Simulation summary

## fluorite-type platinum dialuminide (space group Fm-3m, no. 225)
EAM (force field) results
mean atomic volume: 16.9 A^3/atom
lab value: volume = 17.20 Å³/atom (diffraction)

## GaAlP2 (space group P-4m2)
vdW-DF-C09 results
hole effective mass (harmonic mean over directions): 0.277 m0